DFT results

As measured, VO2 (P42/mnm) has a volume of 9.77 Å³/atom (diffraction). GGA-PBE gives rutile VO2 a volume of 10.0 Å³ per atom.